Formula  Space group  System  Method  Result  observed
Re2PS4I2  P-1  temperature: 300  Boltzmann equation in r2SCAN+rVV10  BTE-calculated mean phonon thermal conductivity κph at 300 K using the r²SCAN functional 3.08 W m-1 K-1; mean fractional phonon linewidth ⟨Γ/ω⟩ at T = 300 K from vdW-corrected r²SCAN 5.1 %; relative coherence contribution to the lattice thermal conductivity at 300 K (BTE, r2SCAN) 6.00 %  -
Mg6As3P  P-3m1  temperature: 300  Boltzmann equation in r2SCAN+rVV10  BTE-calculated mean phonon thermal conductivity κph at 300 K using the r²SCAN functional 1.29 W m-1 K-1; lattice thermal conductivity along the least conductive direction at 300 K (BTE, r2SCAN) 1.24 W m-1 K-1; max-to-min anisotropy ratio of the phonon thermal conductivity at 300 K from r²SCAN BTE calculations 1.12; mean fractional phonon linewidth at T = 300 K from r²SCAN Boltzmann transport calculations 6.04 %; relative coherence contribution to the lattice thermal conductivity at 300 K (BTE, r2SCAN) 31.37 %  -
Al4GaP5  Cmc21  temperature: 300, grain: 20  Boltzmann equation in r2SCAN+rVV10  BTE-calculated mean phonon thermal conductivity κph at 300 K using the r²SCAN functional 42.09 W m-1 K-1; lattice thermal conductivity along the least conductive direction at 300 K (BTE, r2SCAN) 27.22 W m-1 K-1; max-to-min anisotropy ratio of the phonon thermal conductivity at 300 K from r²SCAN BTE calculations 2.00; mean fractional phonon linewidth at T = 300 K from r²SCAN Boltzmann transport calculations 0.40 %; relative coherence contribution to the lattice thermal conductivity at 300 K (BTE, r2SCAN) 0.58 %; average lattice thermal conductivity at 300 K for a grain size of 20 nm (r2SCAN+rVV10) 6.8 W m-1 K-1  -
ZnCdAs4  F222  temperature: 300  Boltzmann equation in r2SCAN+rVV10  BTE-calculated mean phonon thermal conductivity κph at 300 K using the r²SCAN functional 3.85 W m-1 K-1; lattice thermal conductivity along the least conductive direction at 300 K (BTE, r2SCAN) 3.16 W m-1 K-1; max-to-min anisotropy ratio of the phonon thermal conductivity at 300 K from r²SCAN BTE calculations 1.53; mean fractional phonon linewidth at T = 300 K from r²SCAN Boltzmann transport calculations 1.93 %; relative coherence contribution to the lattice thermal conductivity at 300 K (BTE, r2SCAN) 2.50 %  -
GaBeBO4  R3  temperature: 300  Boltzmann equation in r2SCAN  BTE-calculated mean phonon thermal conductivity κph at 300 K using the r²SCAN functional 21.53 W m-1 K-1; lattice thermal conductivity along the least conductive direction at 300 K (BTE, r2SCAN) 18.33 W m-1 K-1; max-to-min anisotropy ratio of the phonon thermal conductivity at 300 K from r²SCAN BTE calculations 1.52; mean fractional phonon linewidth at T = 300 K from r²SCAN Boltzmann transport calculations 0.59 %; relative coherence contribution to the lattice thermal conductivity at 300 K (BTE, r2SCAN) 1.89 %  -
double perovskite TaDySr2O6  -  temperature: 300  Boltzmann equation in r2SCAN  BTE-calculated mean phonon thermal conductivity κph at 300 K using the r²SCAN functional 3.11 W m-1 K-1; lattice thermal conductivity along the least conductive direction at 300 K (BTE, r2SCAN) 2.94 W m-1 K-1; max-to-min anisotropy ratio of the phonon thermal conductivity at 300 K from r²SCAN BTE calculations 1.09; mean relative phonon linewidth at 300 K (r2SCAN) 3.2 %; relative coherence contribution to the lattice thermal conductivity at 300 K (r2SCAN) 16 %  -
MgZr(BO3)2  R-3  temperature: 300  Boltzmann equation in r2SCAN  BTE-calculated mean phonon thermal conductivity κph at 300 K using the r²SCAN functional 9.06 W m-1 K-1; lattice thermal conductivity along the least conductive direction at 300 K (BTE, r2SCAN) 7.72 W m-1 K-1; max-to-min anisotropy ratio of the phonon thermal conductivity at 300 K from r²SCAN BTE calculations 1.26; mean fractional phonon linewidth at T = 300 K from r²SCAN Boltzmann transport calculations 1.30 %; relative coherence contribution to the lattice thermal conductivity at 300 K (BTE, r2SCAN) 3.00 %  -
AlGaN2  P3m1  temperature: 300, grain: 20  Boltzmann equation in r2SCAN  BTE-calculated mean phonon thermal conductivity κph at 300 K using the r²SCAN functional 188.61 W m-1 K-1; lattice thermal conductivity along the least conductive direction at 300 K (BTE, r2SCAN) 135.55 W m-1 K-1; max-to-min anisotropy ratio of the phonon thermal conductivity at 300 K from r²SCAN BTE calculations 1.59; mean fractional phonon linewidth at T = 300 K from r²SCAN Boltzmann transport calculations 0.31 %; relative coherence contribution to the lattice thermal conductivity at 300 K (BTE, r2SCAN) 0.03 %; isotropically averaged lattice contribution to the thermal conductivity for a crystallite size of 20 nm at 300 K (DFT, r2SCAN) 19.6 W m-1 K-1  -
AlSi2ON3  P21/m  temperature: 300, grain: 20  Boltzmann equation in r2SCAN  BTE-calculated mean phonon thermal conductivity κph at 300 K using the r²SCAN functional 118.81 W m-1 K-1; lattice thermal conductivity along the least conductive direction at 300 K (BTE, r2SCAN) 75.70 W m-1 K-1; max-to-min anisotropy ratio of the phonon thermal conductivity at 300 K from r²SCAN BTE calculations 2.59; mean fractional phonon linewidth at T = 300 K from r²SCAN Boltzmann transport calculations 0.25 %; relative coherence contribution to the lattice thermal conductivity at 300 K (BTE, r2SCAN) 0.17 %; isotropically averaged lattice contribution to the thermal conductivity for a crystallite size of 20 nm at 300 K (DFT, r2SCAN) 20.1 W m-1 K-1  -
Zn2BaN2  I41/amd  temperature: 300  Boltzmann equation in r2SCAN  BTE-calculated mean phonon thermal conductivity κph at 300 K using the r²SCAN functional 3.84 W m-1 K-1; lattice thermal conductivity along the least conductive direction at 300 K (BTE, r2SCAN) 2.07 W m-1 K-1; max-to-min anisotropy ratio of the phonon thermal conductivity at 300 K from r²SCAN BTE calculations 2.29; mean fractional phonon linewidth at T = 300 K from r²SCAN Boltzmann transport calculations 2.86 %; relative coherence contribution to the lattice thermal conductivity at 300 K (BTE, r2SCAN) 8.68 %  -
AlTaO4 (aluminium tantalate)  I41md  temperature: 300  Boltzmann equation in r2SCAN  BTE-calculated mean phonon thermal conductivity κph at 300 K using the r²SCAN functional 10.87 W m-1 K-1; lattice thermal conductivity along the least conductive direction at 300 K (BTE, r2SCAN) 10.67 W m-1 K-1; max-to-min anisotropy ratio of the phonon thermal conductivity at 300 K from r²SCAN BTE calculations 1.03; mean fractional phonon linewidth at T = 300 K from r²SCAN Boltzmann transport calculations 1.88 %; relative coherence contribution to the lattice thermal conductivity at 300 K (BTE, r2SCAN) 4.38 %  AlTaO4 (C2/m): thermal conductivity = 3.9 W/(m K) (polycrystal, 94.5% dense, 298 K, laser flash with DSC heat capacity)
CdSb2I2  R-3m  temperature: 300  Boltzmann equation in r2SCAN+D4  BTE-calculated mean phonon thermal conductivity κph at 300 K using the r²SCAN functional 1.95 W m-1 K-1; lattice thermal conductivity along the least conductive direction at 300 K (BTE, r2SCAN) 0.30 W m-1 K-1; max-to-min anisotropy ratio of the phonon thermal conductivity at 300 K from r²SCAN BTE calculations 9.12; mean fractional phonon linewidth at T = 300 K from r²SCAN Boltzmann transport calculations 4.01 %; relative coherence contribution to the lattice thermal conductivity at 300 K (BTE, r2SCAN) 3.12 %  -